Computed values

InZr2Te4 (C2/m) by r²SCAN -> shear modulus μ 16 GPa, Young's modulus E 41 GPa
Sc3O2N (Immm) by r²SCAN -> shear modulus μ 138 GPa, Young's modulus E 336 GPa
Cu2ZnGeTeSe3 (Cm, no. 8) by r²SCAN -> shear modulus μ 29 GPa, Young's modulus E 75 GPa
Dion–Jacobson perovskite RbSr2Nb3O10 by r²SCAN -> shear modulus μ 33 GPa, Young's modulus E 89 GPa
La3TbO6 (R-3, no. 148) by r²SCAN -> shear modulus μ 46 GPa, Young's modulus E 123 GPa
GeSiSe3 (P21/c) by r²SCAN+D4 -> shear modulus μ 14 GPa, Young's modulus E 34 GPa
ScTiN2 (R-3m, no. 166) by r²SCAN -> shear modulus μ 193 GPa, Young's modulus E 462 GPa
ZrCl (R-3m, no. 166) by r²SCAN+D4 -> shear modulus μ 15 GPa, Young's modulus E 40 GPa
ErRu2IrB2 (Cmmm, no. 65) by r²SCAN -> shear modulus μ 129 GPa, Young's modulus E 331 GPa
Na2AsTe3 (P21/c, no. 14) by r²SCAN+rVV10 -> shear modulus μ 5 GPa, Young's modulus E 14 GPa
Mg2PdIn (F-43m, no. 216) by r²SCAN -> shear modulus μ 20.5 GPa, Young's modulus E 56.6 GPa
RuSe2 (Pa-3) by r²SCAN -> shear modulus μ 103 GPa, Young's modulus E 252 GPa
Sc2PtGe (Fm-3m) by r²SCAN -> shear modulus μ 31 GPa, Young's modulus E 85 GPa
MgFeCo (Imma, no. 74) by r²SCAN -> shear modulus μ 66 GPa, Young's modulus E 165 GPa
SnS2 (Fdd2, no. 43) by r²SCAN -> shear modulus μ 7 GPa, Young's modulus E 18 GPa
Na2LiBe2F7 (P-421m, no. 113) by r²SCAN -> shear modulus μ 17 GPa, Young's modulus E 44 GPa
Tm13In2 (C2/m, no. 12) by r²SCAN+rVV10 -> shear modulus μ 29 GPa, Young's modulus E 72 GPa
Ag2BeSnS4 (I-4, no. 82) by r²SCAN+rVV10 -> shear modulus μ 18 GPa, Young's modulus E 50 GPa
Zr2SeS5 (Pm) by r²SCAN+rVV10 -> shear modulus μ 25 GPa, Young's modulus E 62 GPa
V3GeC (Cmcm) by r²SCAN -> shear modulus μ 106 GPa, Young's modulus E 272 GPa
Ta2Se (P4/nmm, no. 129) by r²SCAN+rVV10 -> shear modulus μ 48 GPa, Young's modulus E 123 GPa
MnAl2O4 (Imma, no. 74) by r²SCAN -> shear modulus μ 104 GPa, Young's modulus E 267 GPa; vs observed: MnAl2O4 (Fd-3m): shear modulus 88.7 GPa (single crystal, Brillouin scattering)
Ti4GeC3 (P63/mmc, no. 194) by r²SCAN -> shear modulus μ 153 GPa, Young's modulus E 366 GPa
pyrite-type GeN2 (Pa-3, no. 205) by r²SCAN+rVV10 -> shear modulus μ 254 GPa, Young's modulus E 585 GPa